DFT results

AsIn$_3$P$_2$ (#44) by PBE → cell volume per atom 27.5 Å^3/atom
AgAlGe$_2$O$_6$ (#148) by SevenNet-0 (machine-learned potential) → cell volume per atom 13.1 Å^3/atom
BiCuLi$_2$ (#225), at p = 8 GPa by PET-MAD-S 1.6 (machine-learned potential) → cell volume per atom 14.6 Å^3/atom
WNbC2 (P4/mmm) by PET-OMat-S (machine-learned potential) → cell volume per atom 10.9 Å^3/atom
CGe$_7$ (#12), +1.5% biaxial strain parallel to (001) by PET-OMAD-S (machine-learned potential) → cell volume per atom 20.1 Å^3/atom
Ag$_2$CuSn (#6) by PBEsol → cell volume per atom 16.8 Å^3/atom
NbO$_{12}$Ti$_5$ (#12), -0.8% biaxial strain parallel to (001) by PET-MAD-S 1.6 (machine-learned potential) → cell volume per atom 10.5 Å^3/atom
Ca$_3$Cl$_3$N (#221), at p = 1 GPa by PBE+D3(BJ) → cell volume per atom 21.4 Å^3/atom
RbF (Fm-3m), +2% uniaxial strain along [110] by PET-MAD-S 1.6 (machine-learned potential) → cell volume per atom 22.4 Å^3/atom; vs lab value: unstrained RbF (Fm-3m): volume 22.43 Å³/atom (diffraction)
neighborite (F$_3$MgNa), +0.75% biaxial strain parallel to (001) by PBEsol → cell volume per atom 11.4 Å^3/atom; vs lab value: unstrained F3MgNa (Pnma): volume 11.18 Å³/atom (150 K, diffraction)
CoRuSi$_4$ (#166) by r2SCAN → cell volume per atom 13.7 Å^3/atom
KNaSn$_7$ (#156) by PET-OMat-S (machine-learned potential) → cell volume per atom 31.2 Å^3/atom